{"compound": "MoSeTe", "space_group": "P6̄m2, no. 187", "system": "uniaxially strained by +2.25% along [11̄00]", "method": "HSE06", "calculated min. direct gap [eV]": 0.949}
{"compound": "Mg₂CdZn₃O₆", "space_group": "P3m1, no. 156", "method": "HSE06@PBE", "calculated min. direct gap [eV]": 1.849}
{"compound": "ordered Ge₀.₅Si₀.₅C", "space_group": "P4̄m2, no. 115", "method": "r2SCAN0", "calculated min. direct gap [eV]": 3.555}
{"compound": "Hf2ZrTiO8", "space_group": "Cmmm", "system": "-1.2% biaxial strain in the (010) plane", "method": "HSEsol", "calculated min. direct gap [eV]": 4.331}
{"compound": "ordered In₀.₅Al₀.₅P", "space_group": "P4̄m2, no. 115", "system": "uniaxially strained by -3% along [001]", "method": "GW (G0W0@PBE)", "calculated min. direct gap [eV]": 2.303, "experiment": "In0.5Al0.5P (alloy, F-43m): smallest direct gap 2.61 eV (film, 6e+17 carriers per cm³, p-type cladding layer in laser structure, photoreflectance)"}
{"compound": "ordered Ge₀.₂₅Si₀.₇₅O₂", "space_group": "P2/m, no. 10", "system": "+1% biaxial strain parallel to (001)", "method": "LDA", "calculated min. direct gap [eV]": 3.061}
{"compound": "SnC", "space_group": "P63mc", "system": "-1.5% uniaxial strain along [1-100]", "method": "HSE03", "calculated min. direct gap [eV]": 1.556}
{"compound": "LuGa₂AlS₆", "space_group": "R3, no. 146", "method": "HSE06@PBE", "calculated min. direct gap [eV]": 2.198}
{"compound": "CdZnAsI", "space_group": "P3m1, no. 156", "method": "HSE06", "calculated min. direct gap [eV]": 0.990}
{"compound": "ScGe2SbTe5", "space_group": "P3m1", "system": "-1% uniaxial strain along [11-20]", "method": "LDA (VWN)", "calculated min. direct gap [eV]": 0.419}
{"compound": "InGaN2", "space_group": "R-3m", "method": "PBE", "calculated min. direct gap [eV]": 0.512, "experiment": "In0.5Ga0.5N (alloy, wurtzite, P63mc): band gap 1.75 eV (film, 295 K, optical absorption)"}
{"compound": "Ga₃P₂As", "space_group": "P3m1, no. 156", "system": "external pressure of 8 GPa", "method": "HSE06@PBE", "calculated min. direct gap [eV]": 2.431}
{"compound": "monoclinic KO₃Cl", "space_group": "P2₁/m, no. 11", "method": "HSE06@PBE", "calculated min. direct gap [eV]": 7.155, "experiment": "band gap 8.0 eV (reflection and photoemission yield spectra)"}
{"compound": "CsBa₂PI₂", "space_group": "P6̄m2, no. 187", "system": "under +2.25% shear between [0001] and [112̄0]", "method": "GW (G0W0@PBEsol)", "calculated min. direct gap [eV]": 2.210}
{"compound": "ordered Cd₀.₂₅Mg₀.₅Zn₀.₂₅S₀.₇₅Se₀.₂₅", "space_group": "Cm, no. 8", "system": "+2.4% equibiaxial strain in (001), other strain components zero", "method": "PBE0@PBE", "calculated min. direct gap [eV]": 3.517}
{"compound": "HfSnO₄", "space_group": "Cmmm, no. 65", "method": "AM05", "calculated min. direct gap [eV]": 1.926}